Measurements on GaP (F-43m) find a density of 4.14 g/cm³. Measurements on GaP (wurtzite, P63mc) find a band gap of 2.13 eV (nanostructure, 4 K). Calculations on wurtzite GaP with HSE06 yield a theoretical smallest direct gap of 2.13 eV, a density of 4.09 g/cc and an energy above the convex hull of competing phases of 10 meV atom⁻¹.

With r²SCAN+rVV10, we obtain for RuAsP [Pmn21] a total magnetic moment per atom of 0.00 μ_B/atom.

When SnSe (Pnma) is measured, the hole mass is 0.2 m_e (orthorhombic Pnma (layered, black-phosphorus-like), Shubnikov-de Haas oscillations). With r²SCAN, averaged at 300 K, we obtain for α-SnSe [Pnma, No. 62] an avg. m_h* of 0.46 m0.

Calculations on Ce1 La1 O6 Ta1 [P321, No. 150] with r2SCAN yield a highest longitudinal piezoelectric stress constant of 0.74 C m⁻², a maximum e31,f of 1.58 C m⁻² and a hydrostatic piezoelectric charge coefficient of 0.0 pC/N.

With r2SCAN, we obtain for Cl1 N3 Sr2 U1 [P-6m2, No. 187] a density of 5.76 g/cc, an energy above the convex hull of competing phases of 7 meV atom⁻¹ and a cohesive energy of the solid of 5.28 eV per atom.

With r2SCAN, we obtain for F1 Na3 O3 Se1 [R3m, No. 160] a high-frequency relative permittivity of 2.33, a lowest optical phonon frequency ω_opt(Γ) of 123 1/cm, a top of the phonon spectrum at Γ with the LO–TO correction applied of 835 1/cm and a mean infrared-active phonon frequency of 197 1/cm.

With r²SCAN+rVV10, we obtain for Ba1 Cr1 Te2 [Pmmn, No. 59] a cell volume per atom of 33.1 Å³ per atom.

Calculations on ferroelectric orthorhombic ZrO2 with r2SCAN yield a hydrostatic piezoelectric charge coefficient of 8.6 pC/N, a lowest eigenvalue of the piezoelectric strain tensor d_3jk (field along polar axis 3) of 1.9 pC/N, a max. piezoelectric shear coefficient d_shear of 8.7 pC/N and a highest piezoelectric coupling k² for thickness-shear vibration of 2.5 %.